HSE06 run on tetragonal Cd5Se4Te (space group I-4) finished: calculated electronic band gap = 1.43 eV [observed: CdSe0.8Te0.2 (alloy, P63mc): band gap 1.56 eV (film, optical absorption)]
SCAN+rVV10 run on orthorhombic HfZr2Rh3 (space group Immm), (001) surface, 14.9 Å thick layer finished: D(E) averaged from about 0.2 eV below to about 0.2 eV above EF = 0.462 states/eV per atom
HISS run on BaTiO3 (space group C2/c), (001) surface, 11.9 Å film finished: ionization energy = 7.11 eV
HSE06 run on tetragonal LaYSbO4I (space group I4/mmm) finished: mass density = 6.123 g/cm^3, average nearest-neighbor distance = 2.359 Å, unit cell dimension a = 5.552 Å, cell length c = 19.02 Å, mean separation ⟨d⟩ between yttrium and its 4 closest neighbors = 2.243 Å, mean separation ⟨d⟩ between antimony and its 4 closest neighbors = 2.117 Å
r²SCAN run on orthorhombic CdHg2Zn3Se6 (space group Pmm2), neutral V_Se (site 4 of 6), pure-element reservoirs, 24-atom supercell finished: defect formation enthalpy ΔHf = 2.99 eV
r²SCAN run on trigonal LiBaInCl6 (space group P312), neutral H_i, pure-element reservoirs, 27-atom supercell finished: defect formation enthalpy ΔHf = 1.85 eV
HSE06+D3(BJ) run on monoclinic In2TeSe (space group Cm), I_Se, site fraction 1/9 finished: calculated largest energy gap near the Fermi level = 0.977 eV, calculated energy of the lowest unoccupied state relative to the highest occupied state = 0.000 eV
GGA-PBEsol run on HfSe3, neutral V_Se (4-fold site) in a sheet, in the hafnium-rich limit, using a cell of 32 atoms (remark: doubtful) finished: defect formation enthalpy ΔHf = 0.74 eV
PBEsol+DMFT run on Co2CuAl2 (space group I4/mmm) finished: largest long-lived d-shell local moment in the paramagnetic state = 0.560 μB, largest equal-time local magnetic moment of any d shell = 1.462 μB
BEEF-vdW run on orthorhombic SrSnO3 (space group Imma), W_Sn, site fraction 1/6 (remark: doubtful: the moment doesn't fit the electron count, so bands are partly filled on this k-mesh) finished: calculated largest energy gap near the Fermi level = 2.516 eV, calculated energy of the lowest unoccupied state relative to the highest occupied state = 0.000 eV [observed: undoped SrSnO3 (Pnma): band gap 3.88 eV (powder, optical absorption edge)]
GGA-PBEsol run on monoclinic Sc6IrAg5 (space group C2/m), neutral V_Ag (site 1 of 3), pure-element reservoirs, 36-atom supercell finished: defect formation enthalpy ΔHf = 1.11 eV
rVV10 run on 1T-CoSe2 finished: D(E) averaged from about 0.2 eV below to about 0.2 eV above EF = 0.735 states/eV per atom, Fermi-surface average of vF = 3.681 10⁵ m/s
PBEsol+D3 run on tetragonal MgGa2GeN4 (space group I-42m), (100) surface, 9.2 Å thick layer finished: electron affinity = 5.59 eV
r²SCAN run on monoclinic In3GaAl3N7 (space group Cm) finished: calculated largest energy gap near the Fermi level = 1.343 eV, calculated energy of the lowest unoccupied state relative to the highest occupied state = 1.343 eV
r²SCAN run on tetragonal V3Ni2 (space group I4/mmm), (110) surface, 7.0 Å thick layer finished: D(E) averaged from about 0.2 eV below to about 0.2 eV above EF = 1.419 states/eV per atom
GGA-PBEsol run on ZrTi4Fe5 (space group P4/mmm), (110) surface, 6.3 Å film (remark: doubtful) finished: spin polarisation near the Fermi level = -43.22 %
r²SCAN run on rhombohedral WTi2VC4 (space group R3m) finished: D(E) averaged from about 0.2 eV below to about 0.2 eV above EF = 0.410 states/eV per atom
r²SCAN run on rhombohedral HgZn4S4Se (space group R3m), Cd_Hg, site fraction 1/4 finished: unit cell dimension a = 3.907 Å, cell length c = 48.43 Å, ⟨dNN⟩ (dopant site, 4-fold coordination) = 2.526 Å, volumetric strain based on volume per atom = -0.116 %
SevenNet-l3i5 (machine-learned potential) run on W2Mo8AlNi (space group P-1) finished: formation energy per atom = -0.03 eV per atom
PET-OMat-S (machine-learned potential) run on monoclinic BaAgVTe3 (space group P21/m) (remark: without LO-TO splitting) finished: ω_max(Γ) = 192 cm^-1
HSE06 run on trigonal BaRu2O6 (space group P-31m), (11-20) surface, 5.3 Å thick layer finished: calculated minimum vertical band gap = 0.877 eV
r²SCAN run on triclinic AuCu5Sn4 (space group P1), neutral H_i, pure-element reservoirs, 30-atom supercell finished: defect formation enthalpy ΔHf = 0.60 eV
HSE06+SOC run on monoclinic Sr6SeTe5 (space group C2/m), I_Te (site 1 of 3), site fraction 1/15 (remark: doubtful: the cells may be in different spin or electronic states, so their differences needn't come from the stated change) finished: calculated largest energy gap near the Fermi level = 2.046 eV
HSE06 run on orthorhombic Pt16Au2Ag9 (space group Imm2), near configuration finished: D(E) averaged from about 0.4 eV below to about 0.4 eV above EF = 0.608 states/eV per atom